Computed values

r2SCAN+D3(BJ)-ATM gives tetragonal F1 Na2 Nb1 O3 (space group I4mm, no. 107) a computed smallest valence-to-conduction band gap at the same k-point of 3.136 eV.
HSE06 hybrid DFT gives orthorhombic Ga3 Hf1 Rh6 Zr2 (space group Immm, no. 71) a computed band gap E_g of 0.00 eV.
rSCAN gives orthorhombic Cu1 Ru1 W2 (space group Cmmm, no. 65) a computed band gap E_g of 0.00 eV.
SevenNet-0 (machine-learned potential) gives rhombohedral C7 Mo3 Si4 (space group R3m, no. 160) a mean atomic volume of 11.4 Å^3/atom.
DFT (PBEsol) gives NiCu2 (space group I4/mmm) (on the lattice of NiAu2) a lowest zone-centre optic mode frequency (negative when imaginary) of 81.77 cm-1.
GFN1-xTB (tight binding) predicts that In4GaP4As (space group I-4m2) (at 1 GPa) has a lowest zone-centre optic mode frequency (negative when imaginary) of 24.88 cm-1.
As measured, unstrained SnO2 (P42/mnm) has a volume of 11.92 Å³/atom (diffraction). rigid-ion Morse (force field) gives cassiterite (tin dioxide) (biaxial ε_∥ = -0.75%, (100) plane) a mean atomic volume of 11.9 Å^3/atom.
r2SCAN meta-GGA gives rhombohedral Ba1 In2 P2 (space group R-3m, no. 166) a lowest zone-centre optic mode frequency (negative when imaginary) of 59.34 cm-1.
sX-LDA predicts that orthorhombic Ag1 Cs2 Se4 Ta1 (space group Fddd, no. 70) (uniaxial strain ε = +2% along [010]) has a computed band gap E_g of 2.62 eV.
HSE06 hybrid DFT predicts that trigonal Ge2 Pt2 Rh1 (space group P-3m1, no. 164) has a computed band gap E_g of 0.00 eV.
r2SCAN meta-GGA gives monoclinic F2 Nb1 O8 Ta1 Zr2 (space group P2, no. 3) a computed band gap E_g of 3.67 eV.
HSE06 hybrid DFT gives Ag2Ga3Al3 (space group R32) (remark: without LO-TO splitting) a highest phonon wavenumber at q = 0 (without LO–TO splitting) of 333 cm-1.
As measured, In (I4/mmm) has a shear modulus of 3.7 GPa. As measured, In (tetragonal, I4/mmm) has a Young's modulus of 10.7 GPa. DFT (PBEsol) predicts that hcp In (space group P63/mmc) has an electronic density of states near the Fermi level (within about 0.2 eV) of 0.456 states/eV per atom, an average Fermi velocity of 14.05 10⁵ m/s, a Voigt–Reuss–Hill shear modulus of 3.09 GPa, an E_Hill of 9.05 GPa, an elastic stiffness constant C11 of 50.76 GPa and an elastic stiffness constant C12 of 45.22 GPa.
PET-OMat-S (machine-learned potential) gives W2Cu3Zn (space group P4/mmm) a mean atomic volume of 13.6 Å^3/atom.
DFT (PBEsol) predicts that trigonal C1 Hf6 (space group P-31m, no. 162) has an elastic stiffness constant C33 of 221.9 GPa, an elastic stiffness constant C44 of 68.56 GPa, a Poisson's ratio (Hill) of 0.262, a longitudinal wave speed c_L in a polycrystal of 4.093 km s⁻¹, a transverse elastic wave velocity in the polycrystal of 2.326 km s⁻¹ and a Debye temperature Θ_D from the average sound velocity of 285.7 K.
HSE06 hybrid DFT gives Ru3AgNi2 (space group P3m1) a net magnetic moment μ of 0.33 μB per atom.
rVV10 predicts that orthorhombic Cl1 Li1 O2 (space group Cmcm, no. 63) (under 2 GPa) has a computed smallest valence-to-conduction band gap at the same k-point of 2.795 eV.
DFT (PBEsol) gives orthorhombic ordered K0.75Na0.25Cl (space group Cmmm, no. 65) a CBM effective mass of 0.43 m_0.
HISS+SOC predicts that Ga4BSb5 (space group Imm2) (on the lattice of Al4BSb5) has a computed smallest valence-to-conduction band gap at the same k-point of 0.689 eV.
DFT-LDA predicts that monoclinic Fe1 Ir2 Rh2 (space group Cm, no. 8) (remark: not the ground state) has a net magnetic moment μ of 0.52 μB per atom.
DFT (PBEsol) predicts that trigonal P1 Te2 Y3 (space group P-3m1, no. 164) has a lowest zone-centre optic mode frequency (negative when imaginary) of 88.02 cm-1, an ab-plane electron-phonon resistivity at 300 K of 32.34 μΩ-cm, a phonon-limited resistivity along the c axis at 300 K of 36.68 μΩ-cm, an EPC constant λ of 0.365 and a conduction-electron mean free path at 300 K of 6.093 nm.
DFT (PBEsol) gives Cs3Rb2AuSb2 (space group R-3m) a computed smallest valence-to-conduction band gap at the same k-point of 1.389 eV.
DFT (PBEsol) predicts that Sc2ZrZn6 (space group P6/mmm) has a lowest zone-centre optic mode frequency (negative when imaginary) of 103.6 cm-1.
vdW-DF-C09 predicts that orthorhombic Ag1 In1 Sb1 (space group Fmmm, no. 69) has a mean atomic volume of 23.7 Å^3/atom.